| Crystal | Symmetry | System | Theory | Average volume per atom [Å3/atom] | experimental value |
|---|---|---|---|---|---|
| Na3Hg | Fm-3m | - | DFT (LDA) | 23.0 | - |
| Pb8SeTe7 | C2/m | +0.8% uniaxial strain along [010] | PET-MAD-S 1.6 (machine-learned potential) | 34.5 | - |
| SnTi₂HfO₈ | Imm2 | - | DFT-PBE | 11.7 | - |
| Si₂CGe | P3m1 | - | GFN1-xTB (tight binding) | 16.6 | - |
| CsFeS2 | Immm | -1.5% biaxial strain in the (001) plane | DFT-PBE | 29.4 | unstrained CsFeS2 (Immm): volume = 28.79 Å³/atom (diffraction) |
| SnRuSr₂O₆ | I4/m | +1.5% uniaxial deformation along [110] | MACE-MPA-0 (machine-learned potential) | 13.3 | - |
| InScYN₃ | P3̄m1 | - | DFT-PBE | 13.1 | - |
| HfN | F-43m | +1% biaxial strain in the (110) plane | PET-MAD-S 1.6 (machine-learned potential) | 14.8 | unstrained HfN (Fm-3m): volume = 11.53 Å³/atom (diffraction) |
| PbSi₂C₃ | P6₃mc | - | PET-OMat-S (machine-learned potential) | 13.0 | - |
| TiPbO₃ | P4mm | - | DFT (LDA) | 12.0 | volume = 12.67 Å³/atom (158 K, diffraction) |
| ZrHfN₂ | P6̄m2 | -0.5% uniaxial deformation along [11̄00] | LAK | 12.1 | - |
| scheelite-type WSrO₄ | - | pressurized to 2.5 GPa | DFT-PBEsol | 14.0 | - |
| CdPb₂SeTe₂ | I4mm | - | PET-OMat-S (machine-learned potential) | 31.4 | - |
| Ir₃PdSiGe₃ | Pm | - | MACE-MPA-0 (machine-learned potential) | 15.7 | - |
| SnPb₄S₃Se₂ | I4mm | +1% uniaxial deformation along [100] | DFT-PBEsol | 26.4 | - |
| Mg2Cu3O5 | Imm2 | - | DFT-r2SCAN | 11.4 | - |